Fe12V2Ta3Sc (I-4m2) was studied in r2SCAN, where its elastic shear modulus equals 104 GPa and its E equals 259 GPa.
Within r²SCAN+rVV10, Ba3Zr2S7 (P42/mnm) is found to have an elastic shear modulus of 24 GPa and an E of 65 GPa. In experiments on Ba3Zr2S7 (P42/mnm), the Young's modulus is 69 GPa (nanoindentation of a single crystal).
Li4Si3B4F28 (R3) was studied in G₀W₀@r²SCAN, where its computed minimum direct gap minus fundamental gap from G0W0, excluding exciton binding equals 0.00 eV.
Within r2SCAN, MgCa2Li9OF13 (I4/mmm) is found to have a mean atomic volume of 9.5 Å³/atom.
Within r2SCAN, the (0001) surface of Zn2Ti3O8 (P3) (remark: perhaps lowered by a distortion) is found to have a surface energy γ of 0.87 J/m^2.
Within r²SCAN+U, trivanadium pentoxide (V3O5) (Cmc21) is found to have a density ρ of 4.30 g/cm³. Measurements on V3O5 (P2/c) find a density of 4.73 g/cm³.
CdK4AsP (I4mm) was studied in r2SCAN, where its magnetic moment per atom equals 0.00 μ_B/atom.
Within r2SCAN, GaSc3N4 (Pmn21) is found to have a formation energy of -1.66 eV atom⁻¹.
Within r²SCAN+rVV10, a (01-18) slab of TlRb3I4 (R-3m) is found to have a surface energy γ of 0.15 J/m^2.
Within r2SCAN, RhSr3O5 (Pnnm) is found to have a mean atomic volume of 14.5 Å³/atom.
SrFe4C3 (P4/mmm) was studied in PBEsol (remark: the magnetic order is undecided), where its magnetic moment per atom equals 0.00 μ_B/atom.
TcMgO3 (R3c) was studied in HSE06, where its mean atomic volume equals 10.5 Å³/atom.